Calculated properties

With PBEsol, we obtain for ilmenite CdSnO3 [R-3] a computed bandgap of 1.04 eV. Measurements on CdSnO3 (R-3) find a band gap of 3.07 eV (ilmenite).
With SevenNet-l3i5 (machine-learned potential), we obtain for rocksalt CaO [Fm-3m] an atomic volume of 14.2 Å³/atom. As measured, it has a volume of 13.92 Å³/atom (300 K, diffraction).
Calculations on WTiRu2O8 [P2/m] with PBE (remark: doubtful: it includes the strain energy of another functional's geometry) yield an E_form of -1.79 eV/atom.
With PET-MAD-S 1.6 (machine-learned potential), we obtain for CuS [F-43m] (remark: without LO-TO splitting) a highest-frequency Γ mode without LO–TO splitting of 287 cm-1. As measured, CuS (hexagonal covellite, P63/mmc) has a highest zone-centre phonon of 471 cm⁻¹ (film, Raman spectroscopy).
With r²SCAN+D3(BJ), we obtain for ScHO2 [R-3m] a cell length a of 3.211 Å, a c-axis length of 13.44 Å, a theoretical density of 3.238 g/cc, an average nearest-neighbor distance of 1.434 Å and a d_min(Sc–any atom) of 2.123 Å. In experiments on ScHO2 (orthorhombic, Cmcm), the density is 3020 kg/m³.
Calculations on ZnSiN2 [P3m1] with TPSS yield a computed bandgap of 0.71 eV.
Calculations on Hf2ZrSe4Te2 [P3m1] ((0001) biaxial strain, ε = +1%) with optB88-vdW yield an average DOS within approximately ±0.2 eV of the Fermi level of 0.192 states/eV per atom.
Calculations on Ge3Si3N8 [Pm] (6 GPa) with PBE0 yield a computed bandgap of 5.86 eV.
Calculations on Sn4Ge2Se3Te3 [P3m1] (+4.5% shear strain between [0001] and [11-20]) with PET-OMat-S (machine-learned potential) yield a ΔE vs. the undeformed cell of 3.999 meV atom⁻¹ and a stress in shear of 0.991 GPa.
Calculations on SnO [Pmn2_1] with MACE-MPA-0 (machine-learned potential) (remark: doubtful: it includes the strain energy of another functional's geometry) yield an E_form of -1.33 eV/atom. In experiments on SnO (tetragonal, P4/nmm), the formation enthalpy is -286 kJ/mol.
With PBEsol, we obtain for α-GaN (+1.5% axial strain along [11-20] at fixed cross-section) an ε_s of 10.7. In experiments on unstrained GaN (P63mc), the static permittivity is 9 (300 K).
With r2SCAN, we obtain for RbTiSSe [Pmm2] (remark: doubtful: it includes the strain energy of another functional's geometry) an E_form of -1.25 eV/atom.
With PBE, we obtain for SrHfBi2Sb4 [P4/mmm] (at 2 GPa) a computed bandgap of 0.00 eV.
With r2SCAN, we obtain for GeSnO4 [P63mc] (on the lattice of GeTiO4) an average nearest-neighbor distance of 1.705 Å and an average nearest-neighbor distance at the 4-coordinate Sn site of 1.852 Å.
Calculations on InGa3Al2As6 [P3m1] with r2SCAN yield an E_form of -0.49 eV/atom.
With PBEsol, we obtain for Cu2SeTe [P-6m2] (under uniaxial strain of -0.8% in the [0001] direction) an average strain perpendicular to the loading direction of 0.293 %.
With PBEsol, we obtain for rutile WO2 a wavenumber of the lowest-lying optical phonon at the Brillouin zone centre (negative if imaginary) of 138.1 cm-1.
Calculations on TiPt2CoSi4 [Pm] with MACE-MPA-0 (machine-learned potential) yield a bulk modulus B_0 of 164 GPa.
Calculations on VAsBr [P3m1] with PBE+D3(BJ) yield an atomic volume of 19.4 Å³/atom.
With LDA, we obtain for Co2B [I4/mcm] (using the Mo2B cell parameters) an average DOS within approximately ±0.2 eV of the Fermi level of 1.257 states/eV per atom, a spin polarization around the Fermi energy of -71.13 % and a maximum local spin moment of 1.367 μ_B. In experiments on unstrained Co2B (tetragonal CuAl2-type, I4/mcm), the ordered moment is 0.8 μB (for Co).
Calculations on GaAlPSb [Pmm2] (+2% biaxial strain in the (010) plane) with r2SCAN (remark: without LO-TO splitting) yield a highest-frequency Γ mode without LO–TO splitting of 388 cm-1.
Calculations on Si2CN4 [Aea2] ((001) biaxial strain, ε = +2%) with GFN1-xTB (tight binding) (remark: doubtful) yield a m_h* (harmonic average over directions) of 2.470 mₑ.
Calculations on PbSi2C3 [P3m1] (at 3 GPa) with PBEsol (remark: without LO-TO splitting) yield a highest-frequency Γ mode without LO–TO splitting of 886 cm-1.
Calculations on h-ScN [P6_3/mmc] with PBE yield a computed direct gap E_g,dir of 1.138 eV. Measurements on ScN (rock-salt, Fm-3m) find a smallest direct gap of 2.1 eV.
Calculations on CoNi3Si8 [R-3m] (under +3.38% shear between [1-100] and [11-20]) with LDA yield an average DOS within approximately ±0.4 eV of the Fermi level of 0.208 states/eV per atom, a ΔE vs. the undeformed cell of 3.839 meV atom⁻¹ and a stress in shear of 2.936 GPa.
With GFN1-xTB (tight binding), we obtain for SnSi5C6 [P3m1] a m_h* (harmonic average over directions) of 1.193 mₑ.
With HSE06, we obtain for C40 CrSi2 [P6222] a computed direct gap E_g,dir of 1.547 eV. Experiment gives CrSi2 (P6222) a smallest direct gap of 0.67 eV (optical absorption).
Calculations on CsPb4As3 [P4/mmm] with LDA yield an average DOS within approximately ±0.2 eV of the Fermi level of 0.290 states/eV per atom.
Calculations on HfGeO4 [Cmmm] with PBE yield an atomic volume of 11.4 Å³/atom. Experimentally, HfGeO4 (I41/a) has a volume of 10.34 Å³/atom (diffraction).
Calculations on Cd3ZnS4 [Cm] (+1.2% uniaxial strain along [100]) with PBEsol yield an atomic volume of 23.2 Å³/atom.
Calculations on HfN [F-43m] (-2.4% biaxial strain in the (001) plane) with PBE yield a computed bandgap of 0.00 eV. Measurements on unstrained HfN (Fm-3m) find a band gap of 0 eV (a metal, no gap).
Calculations on Fe3Al [Fm-3m] (5 GPa) with PBEsol yield a cell length a of 5.638 Å, a theoretical density of 7.209 g/cc and an average nearest-neighbor distance of 2.441 Å. Experimentally, Fe3Al (BiF3 type (D03), Fm-3m) at ambient pressure has a = 5.792 Å. Experimentally, Fe3Al (DO3, Fm-3m) at ambient pressure has a density of 6720 kg/m³, or 6.72 g/cm³ (nominal Fe3Al, alloy listed with about 2.5 wt% Cr and 1 wt% Nb).